Computed values

tetragonal Cd1 Pb4 Te5 (I4/mmm, No. 139) was studied in optB88-vdW, where its theoretical smallest valence-to-conduction band gap at the same k-point equals 0.795 eV. hexagonal C2 Ge1 Si1 (P-6m2, No. 187) (+1.5% strain applied along the [1-100] axis) was studied in r2SCAN+D3(BJ) (remark: doubtful: two programs disagree under rev-vdW-DF2), where its c-axis lattice thermal conductivity at 300 K equals 2.248 W m⁻¹ K⁻¹. Within r2SCAN+rVV10, ScAgZnAl (F-43m) (remark: doubtful: the average over energy may be far from the value at the Fermi level itself, and can even change the other way) is found to have a DOS near EF (about ±0.2 eV) of 0.282 states/eV per atom. monoclinic As1 Ga1 Na1 (C2/m, No. 12) (at 1.5 GPa) was studied in HSE12, where its average volume per atom equals 22.4 Å³/atom. monoclinic Ge2 Si2 Ti3 Zr1 (Pm, No. 6) was studied in r²SCAN, where its ρ(300 K) equals 23.6 μΩ cm. tetragonal Cd1 Mg1 S2 (P-4m2, No. 115) ((001) in-plane biaxial strain of -1.2%) was studied in HSE06, where its theoretical band gap equals 3.01 eV. monoclinic At4 Be1 Zn1 (C2, No. 5) was studied in optB86b-vdW (remark: doubtful: it includes the strain energy of another functional's geometry), where its enthalpy of mixing ΔH_mix from the Ibam end members BeAt2 and ZnAt2 equals 7.321 meV atom⁻¹. Within r²SCAN, orthorhombic I3 K1 Sr1 (Cmcm, No. 63) (at 4 GPa) is found to have a lowest ω_opt(Γ) (< 0 if imaginary) of 22.01 cm^-1, an average high-frequency dielectric constant of 3.574 and a polarization-averaged long-wavelength refractive index of 1.891. Within GGA-PBEsol, Pb3Ge5 (Amm2) is found to have a lowest ω_opt(Γ) (< 0 if imaginary) of 18.36 cm^-1. Within optB88-vdW, BaMnSn (P4/nmm) is found to have a largest local spin magnetic moment μ_spin of 3.793 μ_B. Within GGA-PBEsol, rhombohedral S2 Se1 Te2 Zn5 (R3m, No. 160) (+1% strain applied along the [1-100] axis) (remark: without LO-TO splitting) is found to have a highest-frequency Γ mode without LO–TO splitting of 323 cm^-1. rhombohedral Al1 In1 Mg1 O4 (R3m, No. 160) (+2% strain applied along the [0001] axis) was studied in r2SCAN50, where its theoretical smallest valence-to-conduction band gap at the same k-point equals 7.822 eV. monoclinic Ag1 In1 Mg1 Se3 (Cm, No. 8) was studied in GGA-PBEsol, where its theoretical band gap equals 0.16 eV. tetragonal Au2 Hf1 Zr1 (P4mm, No. 99) was studied in PET-OMAD-S (machine-learned potential), where its average volume per atom equals 19.1 Å³/atom. As measured, AgTaO3 (R3c) has a volume of 12.10 Å³/atom (diffraction). Within r2SCAN+D3(BJ)-ATM, rhombohedral AgTaO3 (silver tantalate) (R-3c, No. 167) is found to have an average volume per atom of 12.0 Å³/atom. orthorhombic Ni1 Pd5 Ta4 (Cmmm, No. 65) was studied in r²SCAN, where its calculated density equals 14.10 g/cm^3, its average nearest-neighbor distance ⟨dNN⟩ equals 2.776 Å, its cell parameter a equals 3.969 Å, its b equals 19.65 Å, its c-axis length equals 3.970 Å and its average distance from the Ni site to its 12 nearest neighbors equals 2.783 Å. rutile VO2 (P42/mnm) (at 10 GPa) was studied in GGA-PBEsol, where its lowest ω_opt(Γ) (< 0 if imaginary) equals -208.4 cm^-1. Within HSE06, Zr3Ni (P4/mmm) (remark: without LO-TO splitting) is found to have a highest-frequency Γ mode without LO–TO splitting of 209 cm^-1. As measured, unstrained CdS (P63mc) has a volume of 25.12 Å³/atom (diffraction). wurtzite cadmium sulfide (P63mc, No. 186) (-0.75% strain applied along the [1-100] axis) was studied in LDA, where its average volume per atom equals 24.0 Å³/atom. Within r2SCAN+rVV10, trigonal Bi2 Sn2 Te5 (P-3m1, No. 164) is found to have an E_f of -0.28 eV atom⁻¹. orthorhombic CaO2 (calcium peroxide) (Pna21, No. 33) (-3% biaxial strain parallel to (001), zero out-of-plane strain) was studied in r2SCAN+D3(BJ)-ATM, where its static k value equals 7.9. orthorhombic In4 Sr3 (Immm, No. 71) was studied in WC (remark: doubtful: it relaxed to a cell whose proportions differ from the given one's by over 8%; without LO-TO splitting), where its highest-frequency Γ mode without LO–TO splitting equals 159 cm^-1. Within rVV10, monoclinic Br4 I2 Mg1 Th1 (C2/m, No. 12) (remark: doubtful) is found to have a CBM effective mass of 3.16 m_e. Within PET-MAD-S 1.6 (machine-learned potential), HgZn3SeTe3 (R3m) (at 2 GPa) (remark: without LO-TO splitting) is found to have a highest-frequency Γ mode without LO–TO splitting of 223 cm^-1.